DFT results

Q: What does DFT-HSE06 give for Mn3Sn in P63/mmc (+2.4% shear strain between [0001] and [1-100])?
A: The near-Fermi-level density of states (DOS, window half-width ≈ 0.2 eV) is 0.409 states/eV per atom, the spin polarization near the Fermi level is -29.06 % and the maximum site-projected spin moment is 3.585 μ_B.
Experiment gives unstrained Mn3Sn (P63/mmc) an ordered moment of 3 μB (for Mn, by neutron diffraction).

Q: What does DFT-r2SCAN give for CoCrRhSe4 in Cm (on the lattice of CoTiRhSe4)?
A: The mean nearest-neighbor separation is 2.477 Å and the mean Cr-site bond distance (CN = 9) is 2.761 Å.

Q: What does rVV10 give for thiourea (CH4N2S) in No. 62 (P = 8 GPa)?
A: The m_e* is 1.16 m₀.

Q: What does HSE06+D3 give for bismuth chloride (BiCl3) in No. 59?
A: The calculated band gap is 4.22 eV.

Q: What does DFT (LDA) give for Cd2SSe in No. 156 ([11-20]–[1-100] shear strain: +2.25%)?
A: The reciprocal of the direction-averaged inverse hole effective mass is 0.205 m₀.

Task: estimate the DFT-PBEsol result for intermetallic Rh3Au in No. 65.
Answer: volume per atom 14.3 Å^3/atom

Task: estimate the DFT-r2SCAN result for Pb2Hf7O16 in R-3.
Answer: calculated band gap 3.78 eV

Q: What does DFT-PBEsol give for potassium cadmium tin iodide (K2CdSnI6) in No. 146 (biaxial ε_∥ = +2%, (0001) plane)?
A: The m_e* is 0.38 m₀.

Task: estimate the r2SCAN+D3(BJ) result for orpiment (As2S3).
Answer: length of lattice vector a 4.281 Å, b-axis lattice constant 9.608 Å, unit cell dimension c 12.17 Å, crystallographic density D_x 3.475 g/cm3, mean nearest-neighbor separation 2.265 Å and conventional unit cell angle β 110.1 °
Measurements on it find a = 4.22, b = 9.57, c = 11.46 Å (monoclinic layered orpiment, powder XRD, on the paper's own axes) and a density of 3.4 g/cm³ (orpiment).

Task: estimate the DFT-PBEsol result for manganese aluminum germanide (MnAl2Ge) in No. 63 (biaxial ε_∥ = -3%, (010) plane).
Answer: near-Fermi-level density of states (DOS, window half-width ≈ 0.2 eV) 0.396 states/eV per atom, spin polarization near the Fermi level -22.38 %, maximum site-projected spin moment 0.774 μ_B, E(ε) − E(0) 17.36 meV/atom and mean biaxial stress (tension positive) -6.617 GPa

Task: estimate the MACE-MPA-0 (machine-learned potential) result for scandium antimonide (ScSb2) in No. 129.
Answer: enthalpy of formation -0.52 eV per atom

Q: What does rev-vdW-DF2 give for GeH3Cl in No. 36 (P = 4 GPa)?
A: The m_e* is 0.45 m₀.

Q: What does DFT-PBEsol give for TiTa2Ge2 in P4/mbm?
A: The near-Fermi-level density of states (DOS, window half-width ≈ 0.2 eV) is 0.341 states/eV per atom.

Task: estimate the SevenNet-l3i5 (machine-learned potential) result for intermetallic Pd7Al3 in No. 12 (biaxial ε_∥ = -0.8%, (010) plane).
Answer: volume per atom 14.8 Å^3/atom

Q: What does MACE-MPA-0 (machine-learned potential) give for intermetallic RhCo3Ag3Pt in No. 115?
A: The bulk modulus is 145 GPa.

Q: What does DFT-r2SCAN give for Co7RhNi2 in P3m1?
A: The magnetic moment is 1.47 μB per atom.

Task: estimate the vdW-DF2 result for Cu2CdGeS2Te2 in Ama2 (+0.8% biaxial strain in the (100) plane).
Answer: near-Fermi-level density of states (DOS, window half-width ≈ 0.4 eV) 0.170 states/eV per atom

Q: What does DFT-r2SCAN give for intermetallic NiPt in No. 38?
A: The power reflection coefficient at 589 nm is 67.73 %, the refractive index at a wavelength of 589 nm is 2.581, the 589 nm extinction coefficient is 4.379, the refractive index at a wavelength of 193 nm is 1.287 and the 193 nm extinction coefficient is 1.609.

Task: estimate the DFT-PBEsol result for intermetallic NiAg4 in No. 71.
Answer: Θ_D (elastic) 249.7 K

Task: estimate the DFT-r2SCAN result for Na4AuH3 in Fmmm.
Answer: m_e* 0.38 m₀

Task: estimate the DFT-PBEsol result for lanthanum iron gallium sulfide (La3FeGaS7) in No. 173 (in the ferromagnetic phase).
Answer: enthalpy of formation -1.62 eV per atom

Q: What does DFT-PBEsol give for GeCrF6 in No. 166 (lattice parameters set to GeWF6 values)?
A: The mean nearest-neighbor separation is 1.891 Å and the mean Cr-site bond distance (CN = 6) is 2.127 Å.

Task: estimate the DFT-PBEsol result for rock-salt NiO (alternating spin-up and spin-down (001) planes).
Answer: magnetic moment 0.00 μB per atom

Task: estimate the DFT-HSE06 result for holmium cobalt boride (HoCo3B2) in No. 191 (remark: doubtful).
Answer: near-Fermi-level density of states (DOS, window half-width ≈ 0.2 eV) 0.692 states/eV per atom and spin polarization near the Fermi level -73.64 %